Simulation summary

## In2GaAl2Sb5 in R3m, +1% uniaxial strain along [1-100]
DFT-PBE results
calculated electronic band gap: 0.00 eV

## GeSiCSn in P3m1
DFT-r2SCAN results
remark: doubtful: it includes the strain energy of another functional's geometry
enthalpy of formation: 0.37 eV per atom

## In2GaSe2S, sheet
HSE06@PBE results
electron affinity χ: 4.09 eV

## TiZrCa2O6 in P4/mmm
DFT-PBE results
remark: doubtful
electron effective mass: 0.67 m_0

## Ga4As3Bi in Pmm2, -1.5% (001) biaxial strain
SevenNet-0 (machine-learned potential) results
ΔE vs. the undeformed cell: 2.285 meV/atom
half-trace of the in-plane stress tensor (compression negative): -0.959 GPa

## MoWSe6 in P4mm
DFT-PBEsol results
average volume per atom: 33.0 Å^3/atom

## CrWSn2S8, isolated sheet, +1.5% in-plane biaxial strain
DFT-r2SCAN results
remark: doubtful
electron work function: 3.96 eV

## CrWNb2N4 in Amm2
DFT-PBEsol results
density: 10.00 g cm⁻³
average nearest-neighbor distance ⟨dNN⟩: 2.144 Å

## KRbAu2O4 in Amm2, -2% biaxial strain in the (001) plane
PBE+D3 results
remark: doubtful: it relaxed to a cell whose proportions differ from the given one's by over 8%
average volume per atom: 19.4 Å^3/atom

## CrB-type CaSi in Cmcm, at 2 GPa
PET-OMat-S (machine-learned potential) results
remark: without LO-TO splitting
top zone-centre optical mode: 394 cm⁻¹
measured: CaSi (Cmcm): highest zone-centre phonon 355.9 cm⁻¹ (film, micro-Raman at room temperature)

## Nb2S5 in C2/m
SevenNet-l3i5 (machine-learned potential) results
average volume per atom: 26.4 Å^3/atom

## WNbS3Se in P3m1, uniaxially strained by +2% along [11-20], zero transverse strain
GFN1-xTB (tight binding) results
DOS within ~0.2 eV of EF: 0.785 states/eV per atom
ΔE vs. the undeformed cell: 3.219 meV/atom
stress along the uniaxial loading direction (positive for tension): 2.837 GPa

## Li3Ti4Cr2O13 in C2/m
DFT-r2SCAN results
largest local magnetic moment (spin contribution): 2.490 Bohr magnetons

## NbTaP2 in Pmc21
DFT-PBE results
average volume per atom: 18.4 Å^3/atom

## SnSi5C6 in C2, at p = 5 GPa
DFT-r2SCAN results
direction-averaged hole mass mh (harmonic mean): 0.526 m_0

## InGaN2 in P3m1
MACE-MPA-0 (machine-learned potential) results
B0: 117 GPa